{"formula": "CaMgSnO₄", "sg": "Imma, no. 74", "case": "(110) surface plane, top layer half a plane of Ca, then 2 O, from the bulk band edges", "xc": "r²SCAN", "ionization energy [eV]": 5.72}
{"formula": "Ba₂YInS₅", "sg": "Cmc2₁, no. 36", "case": "(010) surface plane, top layer S, then InS, from the bulk band edges", "xc": "HSE", "ionization energy [eV]": 6.69}
{"formula": "Rb₂ZrF₆", "sg": "P3̄m1, no. 164", "case": "(011̄1) surface plane, top layer 2 F, then F, from the bulk band edges", "xc": "HSE", "ionization energy [eV]": 10.44}
{"formula": "In4As3P", "sg": "Pmm2", "case": "(001) surface, ending in In over AsP, from the bulk band edges", "xc": "r²SCAN+rVV10", "ionization energy [eV]": 4.53}
{"formula": "BaSrSi", "sg": "Pnma, no. 62", "case": "(100) surface plane, top layer Ba, then Sr, from the bulk band edges", "xc": "HSE", "remark": "The ionisation energy lies outside the usual range, so it may be wrong", "ionization energy [eV]": 1.88}
{"formula": "AgGaGeSe₄", "sg": "I4̄, no. 82", "case": "(001) surface plane, top layer Ge, then 2 Se, from the bulk band edges", "xc": "HSE", "ionization energy [eV]": 6.01}
{"formula": "PbC₂O₄·2H₂O", "sg": "Pnma, no. 62", "case": "(100) surface plane, top layer 2 O, then PbH₂, from the bulk band edges", "xc": "HSE", "ionization energy [eV]": 6.76}
{"formula": "SrSeO₃", "sg": "Pnma, no. 62", "case": "(100) surface plane, top layer O, then Se, from the bulk band edges", "xc": "r²SCAN", "ionization energy [eV]": 5.89}
{"formula": "Zn₂SnGeP₄", "sg": "I4̄, no. 82", "case": "(101) surface plane, top layer Zn, then P, from the bulk band edges", "xc": "r²SCAN", "ionization energy [eV]": 5.18}
{"formula": "Ca₂CoSi₂O₇", "sg": "P4̄2₁m, no. 113", "case": "(100) surface plane, top layer O, then Ca, from the bulk band edges", "xc": "HSE", "ionization energy [eV]": 6.70}
{"formula": "Ca2SiO4", "sg": "P21/c", "case": "(011) surface, ending in CaO over Ca, from the bulk band edges", "xc": "HSE", "ionization energy [eV]": 6.36}
{"formula": "ZnInGaO₄", "sg": "Cmcm, no. 63", "case": "(010) surface plane, top layer 2 O, then ZnGa, from the bulk band edges", "xc": "HSE", "ionization energy [eV]": 9.24}
{"formula": "brannerite-type CuV₂O₆", "sg": "C2/m, no. 12", "case": "(110) surface plane, top layer O, then O and V, from the bulk band edges", "xc": "r²SCAN", "ionization energy [eV]": 7.26}
{"formula": "TlErS₂", "sg": "R3̄m, no. 166", "case": "(0001) surface plane, top layer half a plane of Tl, then S, from the bulk band edges", "xc": "r²SCAN+rVV10", "remark": "4f levels left out", "ionization energy [eV]": 3.99}
{"formula": "MgZnSe₂", "sg": "Pmc2₁, no. 26", "case": "(010) surface plane, top layer ZnSe, then MgSe, from the bulk band edges", "xc": "r²SCAN+rVV10", "ionization energy [eV]": 6.54}
{"formula": "Mn2GeO4", "sg": "Pbam", "case": "(010) surface, ending in O over Mn, from the bulk band edges", "xc": "r²SCAN+U", "ionization energy [eV]": 4.81}
{"formula": "Sr₅Zr₃F₂₂", "sg": "P2₁2₁2, no. 18", "case": "(010) surface plane, top layer F (out of 4 F), then SrZrF, 3 F (out of 4 F), 5 F, F, Sr₃Zr, F, 5 F, 4 F, SrZrF, SrZrF, 4 F and 5 F, from the bulk band edges", "xc": "r²SCAN", "ionization energy [eV]": 9.08}
{"formula": "DyBi2O4Br", "sg": "P4/mmm", "case": "(102) surface, ending in O over O and Bi, from the bulk band edges", "xc": "r²SCAN", "remark": "4f levels left out", "ionization energy [eV]": 5.96}
{"formula": "SrPdF₄", "sg": "I4/mcm, no. 140", "case": "(100) surface plane, top layer 2 F, then SrPd, from the bulk band edges", "xc": "HSE", "ionization energy [eV]": 7.69}
{"formula": "LaF₃", "sg": "P6₃cm, no. 185", "case": "(101̄0) surface plane, top layer F, then LaF, F and LaF₃, from the bulk band edges", "xc": "HSE", "ionization energy [eV]": 9.18, "experimental value": "LaF3 (P-3c1): ionisation energy = 11.7 eV (film, ultraviolet photoemission threshold)"}
{"formula": "K2Fe(SO4)2·6H2O", "sg": "P21/c", "case": "(010) surface, ending in O over H, from the bulk band edges", "xc": "r²SCAN+U", "ionization energy [eV]": 4.95}
{"formula": "Cd3Zn2TeSe4", "sg": "Imm2", "case": "(152) surface, ending in Cd2Se over CdZn2TeSe3, from the bulk band edges", "xc": "HSE", "ionization energy [eV]": 5.58}
{"formula": "theta-Al2O3", "sg": "C2/m", "case": "(100) surface, ending in O over AlO, from the bulk band edges", "xc": "r²SCAN", "ionization energy [eV]": 7.03}
{"formula": "Ag₂GaAlS₄", "sg": "I4̄, no. 82", "case": "(110) surface plane, top layer S, then AgGa, from the bulk band edges", "xc": "r²SCAN", "ionization energy [eV]": 6.23}